Simulation summary

hexagonal La2O3 [P-3m1]; HSE; lattice constant a 3.919 Å; lattice constant c 6.139 Å; density 6.626 g/cm³; mean distance to the nearest neighbour 2.430 Å; shortest distance from O to its first shell of neighbours 2.356 Å; longest distance from O to its first shell of neighbours 2.725 Å; vs expt.: a = 3.94, c = 6.13 Å (hexagonal), density 6.565 g/cm³ (hexagonal)
CaPd2SiP [I4mm], uniaxial [100] strain of -0.5%; r²SCAN; lattice constant c 9.931 Å; density 6.121 g/cm³; mean distance to the nearest neighbour 2.489 Å; shortest distance from Si to its first shell of neighbours 2.233 Å; longest distance from Si to its first shell of neighbours 2.443 Å; mean transverse strain 0.136 %
PtPd15 [P-6m2]; GGA-PBEsol; density of states within about 0.4 eV of the Fermi level 1.882 states/eV per atom
AgNa4Cl5 [Immm], in the KNa4Cl5 lattice; PET-OMAD-S+D3(BJ) (machine-learned potential); bulk modulus 22 GPa
orthorhombic-I ZrO2 [Pbca], (001) biaxial strain, ε_∥ = +1.6%, ε_⊥ = 0; GW (G0W0 from HSE06); computed smallest direct gap 5.761 eV; vs expt.: unstrained ZrO2 (monoclinic, P21/c): smallest direct gap 5.3 eV (electron energy loss spectroscopy)
VAu4 [C2/m]; GGA-PBEsol; computed band gap 0.00 eV
BaSBr [C2/m]; DFT-LDA; volume 29.7 Å³ per atom
MnCo3 [P4/mmm]; vdW-DF2; magnetic moment 1.91 μB per atom; vs expt.: Co0.75Mn0.25 (alloy, Fm-3m): saturation moment per atom 0.5 μB (magnetisation)
monoclinic GdNbO4, (001)-plane biaxial strain: +3%; PBEsol+U; computed band gap 3.78 eV; vs expt.: unstrained GdNbO4 (monoclinic fergusonite, C2/c): band gap 4.93 eV (powder, UV-vis diffuse reflectance)
Al4As3Sb [I-42m]; GGA-PBEsol (remark: doubtful); mean electronic relative permittivity 10.44; long-wavelength refractive index (mean over directions) 3.232
SiF4 [I-43m]; rVV10 (remark: doubtful: two programs disagree under rVV10); volume 15.2 Å³ per atom; vs expt.: volume 15.83 Å³/atom (diffraction)
Sc2Pd6B [Fm-3m]; HSE; volume 15.0 Å³ per atom